With r2SCAN, we obtain for the (01-18) GaGeSiP surface (#160) (remark: may be polar) a surface energy of 1.16 J/m2.

Calculations on Ti6Ga2O (#225) with r2SCAN yield a calculated band gap of 0.13 eV.

With vdW-DF3-opt2, we obtain for KMgInS3 (#63) a net moment of 0.00 μB/atom.

With r2SCAN, we obtain for thallium(III) fluoride (TlF3) (#167) a net moment of 0.00 μB/atom.

With r2SCAN, we obtain for Pd2ThS4 (I41/a) a bulk modulus of 101 GPa.

Calculations on AlTi4N3 (P63/mmc) (spin-orbit: if heavy) with phonons alone in r²SCAN, at 300 K yield a phonon-limited resistivity at 300 K in r2SCAN, with any correction for spin-orbit coupling of 45.02 μΩ cm and a mean free path of electrons at 300 K in r2SCAN, with any correction for spin-orbit coupling of 12.8 nm.

With r2SCAN, we obtain for SrLa2Al2O7 (#107) (temperature: 300) a lattice thermal conductivity along c at 300 K by the Boltzmann equation in r2SCAN of 5.27 W/(m K).

With r²SCAN+DMFT at 600 K with a fixed double counting, paramagnetic, with an assumed rate for phonons, we obtain for Tb5Fe12Sb7 (#123) (double counting: fixed, bands: r2scan, kelvin: 600) a resistivity at 600 K by DMFT of 242 μΩ cm and a paramagnet's Seebeck coefficient at 600 K by DMFT of -9 μV/K.

With r²SCAN with independent particles and PBE0's gap, we obtain for BaSr7Ac8Ga8Ti8O48 (#216) (gap: own, wavelength: 266, thickness: 500) a spread of the onset of absorption between polarisations of 0.00 eV, an absorption coefficient at 266 nm of 0.00 per μm, a limiting solar efficiency of a film 500 nm thick of 0.0 %, an electronic permittivity by independent particles of 4.15 and a Abbe number of 43.5.

With r²SCAN+rVV10, we obtain for PbHfN2 (#166) an energy of formation of -0.85 eV/atom.

With AMSET without the carriers' screening of phonons (r²SCAN's bands fitted to HSE06's, with spin-orbit coupling), we obtain for CdZn7Se8 (#216) a mobility of electrons at 900 K by AMSET of 89 cm²/(V s), a peak power factor with electrons at 900 K by AMSET of 5.0 μW/(cm K²), a Seebeck coefficient with 10¹⁹ electrons per cm³ at 900 K by AMSET of -198 μV/K, a peak figure of merit with electrons at 900 K for an assumed lattice of 0.35, a mobility of electrons at 900 K by AMSET along the second-best axis of 89 cm²/(V s) and a rate at which polar phonons scatter electrons in the pure crystal at 900 K of 119.2 per ps.

Calculations on Mg2HfN2 (#164) (spin-orbit: if heavy) with the Boltzmann equation for a metal (r²SCAN, scaled by Ziman's formula, with PBEsol's spin-orbit correction) yield a phonon-limited resistivity at 77 K by Ziman's formula in r2SCAN, with any correction for spin-orbit coupling of 1.20 μΩ cm.

Calculations on 3C-silicon carbide with HSE06 yield a calculated least direct gap of 5.73 eV. As measured, it has a smallest direct gap of 6.0 eV (3C, 298 K).

Calculations on Ba2Ge4Te3Se7 (#9) with r²SCAN+rVV10 yield a density of 5.00 g/cm³, an energy above competing phases of 48 meV/atom and a cohesive energy of 3.70 eV/atom.

Calculations on PdPtBe4B4 (Pmmm) with r2SCAN yield a density of 7.24 g/cm³, an energy above competing phases of 210 meV/atom, a cohesive energy of 5.12 eV/atom and a states at Fermi level of 0.14 per eV per atom.

Calculations on the (1 3 0) Al2TeO6 surface (#60) with r2SCAN yield a surface energy of 1.75 J/m2.

With HSE06+D3, we obtain for silicon monotelluride (SiTe) (#62) a calculated least direct gap of 0.36 eV, a density of 5.15 g/cm³ and an energy above competing phases of 225 meV/atom.

With r²SCAN+rVV10, we obtain for TiPtSi (F-43m) a calculated band gap of 1.10 eV.

With r2SCAN, we obtain for Tb2BeAl2B7 (#38) a resistivity at 300 K of a square wire 8 nm wide in r2SCAN of 14.4 μΩ cm.

Calculations on Cd2(CN2)S (#115) with HSE06 yield a calculated least direct gap of 3.18 eV, a density of 4.08 g/cm³ and an energy above competing phases of 104 meV/atom.

With r²SCAN+DMFT at 600 K with a fixed double counting, we obtain for MoPt2-type CrNi2 (Immm) (double counting: fixed, bands: r2scan, kelvin: 600) (remark: with mostly assumed scattering) a paramagnet's electronic thermal conductivity at 600 K by DMFT of 36.9 W/(m K).

With r2SCAN, we obtain for Cu7Ni2Te12 (#162) a phonon-limited resistivity at 300 K along the best direction in r2SCAN of 70.12 μΩ cm, a ratio of the highest to the lowest resistivity by direction in r2SCAN of 1.25, a phonon-limited resistivity at 77 K by Ziman's formula in r2SCAN of 18.45 μΩ cm, a rise of the phonon-limited resistivity with temperature at 300 K in r2SCAN of 0.340 % per K, a Drude lifetime of the electrons at 300 K in r2SCAN of 3.7 fs and a plasma energy in r2SCAN of 4.07 eV.

With r²SCANh, we obtain for gallium selenide (GaSe) (#58) a calculated band gap of 2.01 eV. When GaSe (layered bulk, P-6m2) is measured, the band gap is 2.1 eV (photoluminescence).

Calculations on PtTe5 (P21/m) with r2SCAN yield a net moment of 0.00 μB/atom.

Calculations on Cs2In2O3 (#30) with r²SCAN+rVV10 yield a bulk modulus of 50 GPa.

Calculations on the (10-1) surface of Po5Te4I (C2/m) with r²SCAN+rVV10 yield a surface energy of 0.25 J/m2.

Calculations on the (12-1) surface of AgCuGa2Te2Se2 (C2) with r²SCAN+rVV10 yield a surface energy of 0.47 J/m2.

Calculations on TaVP4 (#12) with r2SCAN yield a density of 6.64 g/cm³, an energy above competing phases of 23 meV/atom, a cohesive energy of 5.03 eV/atom and a states at Fermi level of 0.07 per eV per atom.

With HSE06, we obtain for BaCaZn2O4 (#14) a calculated least direct gap of 3.77 eV.

Calculations on Mg6Ni3Mn2O12 (#5) with r²SCAN+U yield a volume of 9.7 Å³/atom.

Calculations on Ir4Si3As (#6) with r2SCAN yield a root-mean-square Fermi velocity of 5.62 10⁵ m/s, a plasma frequency along a of 2.21 eV, a plasma frequency along b of 5.53 eV and a plasma frequency along c of 2.88 eV.

Calculations on the (0 0 1) PdSiSe3 surface (#12) with r²SCAN+rVV10 yield an ionization energy of 5.88 eV.